compound, space group, observed, method, bulk modulus [GPa]
B2 FeCo, Pm-3m, bulk modulus = 188 GPa (300 K), DFT (PBEsol), 215
wurtzite indium(III) antimonide, -, "InSb (zincblende, F-43m): bulk modulus = 47.4 GPa", PET-MAD-S 1.6 (machine-learned potential), 44